With DFT (r2SCAN), we obtain for Hf2Pd2Sn (P4/mbm) a free-carrier plasma energy without interband screening of 3.88 eV, a minimum unscreened ħω_p over polarizations of 2.68 eV, a ħω of the lowest plasmon of 9.16 eV, a solar absorptivity of the opaque material of 42 %, a daylight transmittance of a 10 nm film of 18 % and a width of the hyperbolic region of 0.10 eV.
Experiment gives C14H8N2O8 (P-1) a volume of 10.32 Å³/atom (296 K, diffraction). With r2SCAN+rVV10, we obtain for triclinic C14H8N2O8 (P-1) a volume per atom of 9.7 Å³ per atom.
Calculations on rhombohedral La2Mn2Co15 (R-3m) with DFT (r2SCAN) yield a magnetization of 1.44 T and a spin polarization ratio at the Fermi level of -44 %.
With hybrid DFT (HSE06), we obtain for trigonal Mn2AtCl3 (P-3m1) a maximum absolute local magnetic moment on Mn (atomic-sphere integration) of 4.54 μ_B.
With DFT (r2SCAN), we obtain for tetragonal Y2Cu4AgGa3 (P-4m2) an Y 4d partial density of states at the Fermi level per eV per Y atom of 1.00, a Cu 3d partial density of states at the Fermi level per eV per Cu atom of 0.14, an Ag 4d partial density of states at the Fermi level per eV per Ag atom of 0.080, a Ga 4s partial density of states at the Fermi level per eV per Ga atom of 0.041 and a Ga 4p partial density of states at the Fermi level per eV per Ga atom of 0.66.
With r2SCAN+rVV10, we obtain for MoTeSe (P-3m1) an EFG tensor eigenvalue V_zz for Se of -9.99 ×10²¹ V/m² and an EFG asymmetry parameter η at the Se site of 0.00.
Calculations on tetragonal CaLa2S2F4 (I4/mmm) with DFT (r2SCAN) yield an EFG tensor eigenvalue V_zz for F of -0.93 ×10²¹ V/m² and an EFG asymmetry parameter η at the F site of 0.77.
With DFT (r2SCAN), we obtain for orthorhombic VMo2B4 (Immm) a computed E_g of 0.00 eV.
Calculations on rhombohedral Y3Rh7Pd2 (R-3m) with DFT (r2SCAN) yield an Y 4d partial density of states at the Fermi level per eV per Y atom of 0.26, a Rh 4d partial density of states at the Fermi level per eV per Rh atom of 0.89 and a Pd 4d partial density of states at the Fermi level per eV per Pd atom of 0.42.
Calculations on triclinic RbCrAs2O7 (P-1) with r2SCAN+U yield a computed minimum direct energy gap of 3.30 eV.
Calculations on monoclinic RbAcCuO3 (C2/m) with r2SCAN shifted to the HSE06 gap yield a computed blueshift of the absorption onset from the bandgap of 0.17 eV, a threshold energy for direct absorption of 10 per micrometer of 3.27 eV, an optical absorption coefficient for vertical transitions at a wavelength of 589 nm of 0.00 per μm and an ideal solar conversion efficiency of a 0.5 micron thick PV cell without phonon-assisted absorption of 2.3 %.
Calculations on hexagonal Y2Ru3Si (P6_3/mmc) with DFT (r2SCAN) yield an absorptive part ε_2 of the interband dielectric function averaged from 800 to 2500 nm of 53.